First-principles data

## Ti2Ag2InGa (P-6m2)
PBEsol results
atomic volume: 17.1 A^3/atom

## Ca6Se3O2 (C2/m), (001) in-plane biaxial strain of +0.5%
r2SCANh results
atomic volume: 22.8 A^3/atom

## L10 CoPd
r2SCAN+rVV10 results
atomic volume: 13.0 A^3/atom

## La2O2BrI (P4mm)
LDA results
atomic volume: 22.1 A^3/atom

## NaLiTe (Pnma)
PBEsol results
atomic volume: 23.9 A^3/atom
lab value: volume 25.07 Å³/atom (diffraction)

## magnesium nickel silicide (MgNi2Si2) (I4/mmm)
TM results
atomic volume: 13.6 A^3/atom

## Cu2CdSiS4 (Pmn21)
MACE-MPA-0 (machine-learned potential) results
atomic volume: 19.7 A^3/atom
lab value: volume 19.24 Å³/atom (diffraction)

## Zn3IrAu2 intermetallic (P4/mmm)
r2SCAN results
atomic volume: 14.9 A^3/atom

## Cs2AgAuCd2Se4 (C2/m)
r2SCAN results
atomic volume: 31.4 A^3/atom

## Mg3ZnCd intermetallic (Imm2)
PET-OMat-S (machine-learned potential) results
atomic volume: 21.4 A^3/atom

## CoPt2Ni intermetallic (C2/m)
r2SCAN results
atomic volume: 13.3 A^3/atom

## Ga2Al2P3Sb (R3m)
LDA results
atomic volume: 21.8 A^3/atom

## rubidium potassium indium fluoride (RbKInF5) (Pmmm)
r2SCAN results
atomic volume: 20.2 A^3/atom

## BaNa2Mg intermetallic (Fm-3m)
rev-vdW-DF2 results
atomic volume: 37.9 A^3/atom

## Sb4GaP4As (Imm2)
PET-OMat-S (machine-learned potential) results
atomic volume: 27.6 A^3/atom

## Rb2ZrClI4Br (I4mm)
HSE06 results
atomic volume: 41.9 A^3/atom

## ZrNbBi (I4/mmm)
r2SCAN results
atomic volume: 22.5 A^3/atom

## ZrRuFeSn (F-43m)
SevenNet-0 (machine-learned potential) results
atomic volume: 16.3 A^3/atom

## 2H-BaNiO3 (P63/mmc), (10-10) in-plane biaxial strain of -1.5%
PBEsol results
atomic volume: 12.6 A^3/atom
lab value: unstrained BaNiO3 (P63/mmc): volume 13.20 Å³/atom (diffraction)

## ZrPb2S3Se3 (P3m1)
rVV10 results
atomic volume: 26.0 A^3/atom

## VAu4 intermetallic (C2/m)
BEEF-vdW results
atomic volume: 17.9 A^3/atom

## sodium molybdenum bromide (Na2MoBr6) (R-3), -3% strain applied along the [11-20] axis
r2SCAN+rVV10 results
atomic volume: 28.0 A^3/atom

## strontium iron nitride (SrFeN) (P4/nmm)
r2SCAN results
atomic volume: 17.3 A^3/atom

## magnesium lead sulfide (Mg2Pb3S5) (R-3m), -2% strain applied along the [1-100] axis
LDA results
atomic volume: 21.5 A^3/atom

## Sc2Si3Ge (R-3m)
AM05 results
atomic volume: 16.1 A^3/atom

## GeO2 (I41/amd)
MACE-MPA-0 (machine-learned potential) results
atomic volume: 10.8 A^3/atom
lab value: GeO2 (P42/mnm): volume 9.23 Å³/atom (diffraction)

## Sn4TiS4Se6 (P3m1), (0001) in-plane biaxial strain of +2.25%
r2SCAN+D3(BJ) results
atomic volume: 24.8 A^3/atom

## BaCa2PSb (P4mm)
PET-MAD-S 1.6 (machine-learned potential) results
atomic volume: 37.9 A^3/atom

## rubidium lithium chloride (RbLiCl2) (P4/nmm)
r2SCAN results
atomic volume: 26.0 A^3/atom

## Hf2Zr2GeSi (C2)
r2SCAN results
atomic volume: 19.3 A^3/atom

## CaY3 intermetallic (P-6m2)
r2SCAN results
atomic volume: 35.4 A^3/atom

## PdAu3Zn4 intermetallic (P4/mmm)
LDA results
atomic volume: 14.5 A^3/atom